Simulation summary

Pd3NiGeSi3 in Pm / PBEsol / atomic volume 14 Å3/atom
InGaS2, sheet / MACE-MPA-0+D3(BJ) (machine-learned potential) (remark: without LO-TO splitting) / highest optical phonon frequency at Γ 310 cm⁻¹
3R-WS2 / MACE-MPA-0+D3(BJ) (machine-learned potential) / atomic volume 18 Å3/atom; vs experimental value: volume 17.74 Å³/atom (diffraction)
TiCoZn2 in Fm-3m, on the lattice of TiPdZn2 / PBEsol / total magnetic moment per atom 0.0 μ_B/atom
ZrGe3O8 in P2/m / rigid-ion Morse (force field) / frequency of the lowest Γ-point optical mode (negative values denote imaginary frequencies) 143.8 cm⁻¹
Ta2Mo in P-3m1, constrained to the NbTa2 lattice / PBE (remark: without LO-TO splitting) / highest optical phonon frequency at Γ 174 cm⁻¹
YScLi2S4 in C2/m / PBEsol / theoretical E_gap 1.6 eV
Zn5CdS3Se3 in Cm, -0.5% (001) biaxial strain / SevenNet-0 (machine-learned potential) / E(ε) − E(0) 0.308 meV atom⁻¹ / ⟨σ_∥⟩ (tension positive) -0.433 GPa
InTi in P4/mmm / r²SCAN / N(E) within ~0.2 eV of E_F 0.712 states/eV per atom / Fermi-surface average of v_F 4.020 10⁵ m/s / E − E(CuPt-type) -188.0 meV atom⁻¹
MoRuN in I-4m2 / r²SCAN / lattice parameter a 4.140 Å / lattice parameter c 8.214 Å / calculated density 9.957 g/cm3 / nearest-neighbor distance averaged over all atoms 2.058 Å
CsAuCuBr3 in Ama2 / PBE / formation enthalpy -0.8 eV/atom
VAlAs2Br2 in I-4m2 / PBE (remark: doubtful: it includes the strain energy of another functional's geometry) / formation enthalpy -0.2 eV/atom
Bi2Th in P4/nmm / LAK (remark: doubtful: it includes the strain energy of another functional's geometry) / formation enthalpy -0.5 eV/atom
cubic perovskite TiPbO3 / HSE06 / theoretical lowest direct bandgap 2.727 eV
WMo3S8 in Pmm2, +0.8% (010) biaxial strain / rev-vdW-DF2 / theoretical E_gap 0.7 eV
Pb2SnTiO6 in Pmm2, +2.25% shear strain between [100] and [001] / CHGNet 0.3.0 (machine-learned potential) / E(ε) − E(0) 0.591 meV atom⁻¹ / stress in shear 0.518 GPa
Sn5S2Se3 in C2/m / PBEsol / atomic volume 25 Å3/atom
Nb3TaAs2Sb2 in Pmm2 / PBEsol / formation enthalpy -0.4 eV/atom
TiHfO4 in Pc, -0.5% [100] uniaxial strain / PBE / atomic volume 11 Å3/atom
NbTaO5 in Pmn21 / PET-MAD-S 1.6 (machine-learned potential) / atomic volume 14 Å3/atom
B1 InP / PBE+SOC / N(E) within ~0.2 eV of E_F 0.529 states/eV per atom / Fermi-surface average of v_F 7.204 10⁵ m/s
MgO, +3% [111] uniaxial strain / rSCAN / effective mass of electrons 0.34 m_e
NbTaNa2O6 in Pm / PBEsol / effective mass of electrons 0.46 m_e
Bi2Sb2S3Te3 in Cm, -1% (010) biaxial strain / PBE+D3(BJ) / effective mass of electrons 0.17 m_e